## Ge2MoCrTe6, sheet, +2% biaxial strain in its plane
HSE06 results
largest spin moment on one atom: 3.511 μB

## NiCo2FeB2 (space group Cm), +2% biaxial strain parallel to (010), zero out-of-plane strain
PET-OMat-S (machine-learned potential) results
energy relative to the unstrained cell: 12.12 meV/atom
mean in-plane stress, positive in tension: 10.49 GPa

## AlIn5N6 (space group R3)
r2SCAN results
volume: 14.6 Å³ per atom

## HgCdTe2 (space group R3m), -1.5% [1-100] uniaxial strain
PBEsol results
volume: 34.3 Å³ per atom

## CaBaF4 (space group R-3m), (0001) plane strained biaxially by +1%
PBE results
energy relative to the unstrained cell: 0.674 meV/atom
mean in-plane stress, positive in tension: 0.906 GPa

## Ti2ZrSSe5 (space group P3m1)
SevenNet-l3i5 (machine-learned potential) results
remark: doubtful: it includes the strain energy of another functional's geometry
energy of formation: -1.19 eV per atom

## BiSbO4 (space group P21/c)
r2SCAN results
theoretical smallest direct gap: 2.007 eV

## 14H-SiC (space group P3m1), +3% biaxial strain in the (0001) plane
PBE results
hole mass (harmonic mean over directions): 0.507 m_e
mean in-plane stress, positive in tension: 15.22 GPa
experiment: unstrained SiC (4H, P63mc): hole mass 1 m_e (300 K)

## LaNbO4 (lanthanum orthoniobate) (space group Cmmm)
PBE results
volume: 15.0 Å³ per atom
experiment: LaNbO4 (C2/c): volume 13.95 Å³/atom (diffraction)

## pyrochlore yttrium hafnate, +1% [001] uniaxial strain
PBE results
energy relative to the unstrained cell: 1.015 meV/atom
uniaxial stress, positive in tension: 2.592 GPa

## orthorhombic perovskite potassium metaniobate
GW (G0W0@PBEsol) results
theoretical smallest direct gap: 4.177 eV

## Ga3P2As (space group Imm2), uniaxially strained by +2.4% along [001], zero transverse strain
PBE results
hole mass (harmonic mean over directions): 0.128 m_e
energy relative to the unstrained cell: 4.153 meV/atom
uniaxial stress, positive in tension: 2.706 GPa

## TiHfSi3Ge (space group Cm)
PBEsol results
energy of formation: -0.61 eV per atom

## TlCuO2 (space group R-3m)
PBE results
mean Fermi velocity: 1.799 10⁵ m/s

## CaZnO2 (space group P-4m2), -0.75% biaxial strain in the (001) plane
MACE-MPA-0+D3(BJ) (machine-learned potential) results
volume: 13.2 Å³ per atom

## SiGe (space group P3m1)
GFN1-xTB (tight binding) results
volume: 23.1 Å³ per atom

## CuMn2AsSe4 (space group Cm), +2% biaxial strain in the (001) plane
PBEsol results
volume: 22.9 Å³ per atom

## Ta2YLuO8 (space group P2)
MACE-MPA-0 (machine-learned potential) results
lowest optical phonon at the zone centre (negative if imaginary): 58.01 cm⁻¹

## Sn2S3Se (space group P3m1), under 1.5 GPa pressure
r2SCAN+D3(BJ) results
remark: doubtful
density of states within about 0.2 eV of the Fermi level: 0.125 states/eV per atom

## corundum-type manganic oxide (space group R-3c)
PBE results
net moment: 0.00 μB per atom

## Li3PS2Se2 (space group Fmm2), -4.5% [001] uniaxial strain
rSCAN results
mean electron mass: 0.60 electron masses

## HgCd2BeSe4 (space group Pm)
SCAN results
mean electron mass: 0.09 electron masses

## Ga3NP2 (space group P3m1)
PET-MAD-S 1.6 (machine-learned potential) results
remark: without LO-TO splitting
top optical phonon: 590 cm⁻¹

## W3Nb2TaC5 (space group Cm), (010) plane strained biaxially by +1%
PBEsol results
volume: 11.6 Å³ per atom